Crystal; Symmetry; System; measured; Method; Remark; IP [eV]
rhombohedral Si2GeSn(11-20) surface; R3m, rhombohedral; 10.3 Å thick hydrogen-passivated film; -; DFT-PBE; -; 4.5
Sn3ZnO4; Amm2; sheet, 1 layer; -; PBE+D3(BJ); doubtful; 5.2
rock-salt CaSe; Fm-3m; (001) surface, 8.8 Å film; -; DFT-PBEsol; -; 4.8
Janus PtSSe; P3m1; sheet, 2 layers; -; PBE+D3(BJ); doubtful; 5.7
rhombohedral BN; -; nanosheet, 4 ML; -; DFT (LDA); doubtful; 5.7
γ-GaSe; R3m, rhombohedral; nanosheet, 2 ML; GaSe (phase not stated): ionisation energy 5.4 eV; PBE0@PBE; -; 6.2
beta-Si3N4; P63/m; (0001) surface, 5.9 Å film; -; DFT-PBE; -; 6.1
zinc-blende SnGe(110) surface; -; 6.6 Å thick hydrogen-passivated film; -; DFT-PBE; -; 4.7
hexagonal WS2; P6_3/mmc, hexagonal; nanosheet, 2 ML; WS2 (R3m): ionisation energy 5.74 eV (film, 1 layer); DFT (r2SCAN); -; 5.5
rhombohedral ZnSiN2(11-20) surface; R3m, rhombohedral; film 9.2 angstroms in thickness; -; DFT-PBE; -; 5.4
tetragonal SiS2; P4_2/nmc, tetragonal; nanosheet, 1-layer slab; -; DFT (LDA); -; 5.7
rhombohedral BAlNP(11-20) surface; R3m, rhombohedral; film 6.3 angstroms in thickness; -; DFT-PBEsol; -; 5.3
alpha-GeSe; Pnma; sheet, 1 layer; GeSe (orthorhombic layered, Pnma): ionisation energy 5.48 eV (XPS); DFT (LDA); -; 4.8
tetragonal Al2GaP3(100) surface; I-4m2, tetragonal; film 5.8 angstroms in thickness; -; PBE+D3; -; 5.4
trigonal ZrSSe; P-3m1, trigonal; nanosheet, 2 ML; -; hybrid DFT (HSE06); -; 6.2
rhombohedral AlInCTe(11-20) surface; R3m, rhombohedral; film 3.9 angstroms in thickness; -; DFT (LDA); -; 5.1